| Formula | Symmetry | Functional | Result | lab value |
|---|---|---|---|---|
| Al2O3 | P63/mmc, no. 194 | HSE | theoretical minimum direct energy gap 6.23 eV | Al2O3 (α, R-3c): band gap 8.8 eV (300 K) |
| B3AsP2 | Cmc21, no. 36 | HSE | theoretical minimum direct energy gap 1.81 eV; theoretical band gap with SOC 1.77 eV | - |
| Cu2SiSe2S | Cmc21, no. 36 | HSE | theoretical minimum direct energy gap 2.14 eV | - |
| Mg3SbN | Pm-3m | HSE | theoretical minimum direct energy gap 1.56 eV; theoretical band gap with SOC 1.25 eV | Mg3SbN (Pm-3m): smallest direct gap 1.3 eV (film, 295 K, optical absorption onset) |
| Bi2MgO4 | C2/m, no. 12 | HSE | theoretical minimum direct energy gap 3.74 eV; theoretical band gap with SOC 3.15 eV | - |
| Ca2Pd3O8 | C2/m, no. 12 | r²SCAN | theoretical minimum direct energy gap 1.49 eV | - |
| GdTiNbO6 | Pnc2 | HSE | theoretical minimum direct energy gap 4.93 eV | - |
| RbSnBi | P63mc | r2SCAN+rVV10 | theoretical minimum direct energy gap 0.23 eV | - |
| Y2Al25N27 | P3m1, no. 156 | HSE | theoretical minimum direct energy gap 1.31 eV; theoretical band gap with SOC 0.81 eV | - |
| orthorhombic ZnSnN2 | Pna21, no. 33 | HSE | theoretical minimum direct energy gap 1.33 eV | - |
| Pb2HfO6 | P42/mnm, no. 136 | r²SCAN | theoretical minimum direct energy gap 1.10 eV | - |
| Cs2Al4Sb3Te2I | P-4m2, no. 115 | HSE | theoretical minimum direct energy gap 1.69 eV | - |